Formula, Symmetry, Theory, ΔEf [eV per atom], lab value
EuLiPSe4, "Ama2, no. 40", DFT (PBEsol), -0.9, -
KAg2PS4, I-42m, revPBE+D3, -0.5, -
CeOs4P12, Im-3, optB86b-vdW, -0.7, -
Sc5Si3, "P63/mcm, no. 193", PBE+D3, -0.8, formation enthalpy -719.1 kJ/mol (solute-solvent drop calorimetry at 1473 K)
Sr2ZnSn2OS6, P-421m, "r2SCAN, corrected for spin-orbit coupling", -1.4, -
rhombohedral bismuth(III) telluride, -, DFT (r2SCAN), -0.3, "formation enthalpy -79.1 kJ/mol (at 298 K, by electromotive force measurements)"
chiral clathrate Ba6Ge25, -, DFT (LDA), -0.3, -
Heusler InZrPd2, -, "MACE-MPA-0 (a learned potential that was trained on PBE), at its own relaxed structure and not DFT's", -0.7, -
La5Si3, "I4/mcm, no. 140", "PET-OMat (a learned potential that was trained on PBE), at its own relaxed structure and not DFT's", -0.6, -
C15 Pt2La, -, AM05, -1.1, -
lead tetraborate (PbB4O7), "Pmn21, no. 31", MS2, -2.3, formation enthalpy -2858 kJ/mol (298 K)
cubic Laves phase V2Zr, -, HSE06+D3, 0.0, -